Computed values

gamma-Ag2WO4 in Fd-3m
functional: r2SCAN0
a-axis length: 9.342 Å
experiment: a = 9.335 Å (powder X-ray diffraction)

ZrCl3 in P63/mcm
functional: optB88-vdW
a-axis length: 6.345 Å
c-axis length: 6.048 Å
experiment: a = 6.36 Å (β-TiCl3 type, X-ray diffraction)

In4Se3 in Pnnm
functional: MS2
a-axis length: 12.315 Å
lattice constant b: 15.152 Å
c-axis length: 4.130 Å
experiment: a = 12.308 Å (single crystal, single-crystal X-ray diffraction, on the paper's own axes)

rock salt TiC in Fm-3m
functional: LAK
a-axis length: 4.353 Å
experiment: a = 4.324 Å (powder, X-ray diffraction)